DFT results

We ran PBEsol on PtS (space group P42/mmc) (+0.5% uniaxial strain along [001]) and found that its bulk elastic modulus is 149 GPa. When Ti (space group P6/mmm) is calculated with r²SCAN, the bulk elastic modulus is 119 GPa. Measurements on it find a bulk modulus of 111 GPa (polycrystal, resonant ultrasound). We ran PBEsol on NbCu (space group P6_3/mmc) and found that its bulk elastic modulus is 167 GPa. We ran PET-OMAD-S (machine-learned potential) on InB3N4 (space group P-43m) and found that its bulk elastic modulus is 270 GPa. When InBN2 (space group P-4m2) is calculated with PET-OMAD-S (machine-learned potential), the bulk elastic modulus is 213 GPa. When Sr2H2BrCl (space group P4mm) is calculated with PBEsol, the bulk elastic modulus is 40 GPa. When half-Heusler NbCoSb (space group F-43m) is calculated with PET-OMAD-S (machine-learned potential), the bulk elastic modulus is 154 GPa. When LaRh2Si2 (space group I4/mmm) is calculated with PET-OMAD-S (machine-learned potential), the bulk elastic modulus is 131 GPa. When cubic SnTe is calculated with LDA, the bulk elastic modulus is 51 GPa. In the lab, it shows a bulk modulus of 43.5 GPa (cubic, 300 K). When B2 CoAl (space group Pm-3m) is calculated with PBEsol, the bulk elastic modulus is 194 GPa. As measured, it has a bulk modulus of 162 GPa (CsCl type). When rock-salt TiN (space group Fm-3m) is calculated with r²SCAN, the bulk elastic modulus is 296 GPa. In experiments on it, the bulk modulus is 292 GPa. We ran PET-MAD-S 1.6 (machine-learned potential) on NaCdSi (space group P4/nmm) and found that its bulk elastic modulus is 25 GPa. When rocksalt SrO is calculated with LDA, the bulk elastic modulus is 105 GPa. Experiment gives it a bulk modulus of 88 GPa (ultrasonic pulse-echo). When Al3PN2 (space group Cmc2_1) is calculated with PBEsol, the bulk elastic modulus is 152 GPa. When Ca3CdHg2 (space group P-3m1) is calculated with PET-OMAD-S (machine-learned potential), the bulk elastic modulus is 38 GPa. We ran PBEsol on full-Heusler LuNi2Sn and found that its bulk elastic modulus is 134 GPa. We ran PET-OMAD-S (machine-learned potential) on TaV (space group Pm-3m) and found that its bulk elastic modulus is 170 GPa. When TiTa2Al (space group P4/mmm) is calculated with PBEsol, the bulk elastic modulus is 163 GPa. We ran PET-OMAD-S (machine-learned potential) on WNbSi4 (space group P4/mmm) and found that its bulk elastic modulus is 185 GPa. We ran PET-OMat-S (machine-learned potential) on GaAlBP3 (space group P3m1) and found that its bulk elastic modulus is 95 GPa. When L12 Pd3Sn (space group Pm-3m) is calculated with PBEsol, the bulk elastic modulus is 179 GPa. We ran PET-OMat-S (machine-learned potential) on TaWCo6 (space group P-6m2) and found that its bulk elastic modulus is 243 GPa. We ran MACE-MPA-0 (machine-learned potential) on Ru2GeHf (space group P4/mmm) and found that its bulk elastic modulus is 223 GPa. When AlB2-type TiB2 (space group P6/mmm) (P = 2.5 GPa) is calculated with PET-OMAD-S (machine-learned potential), the bulk elastic modulus is 254 GPa. Experiment gives TiB2 (hexagonal, P6/mmm) at ambient pressure a bulk modulus of 256 GPa (from single-crystal elastic constants).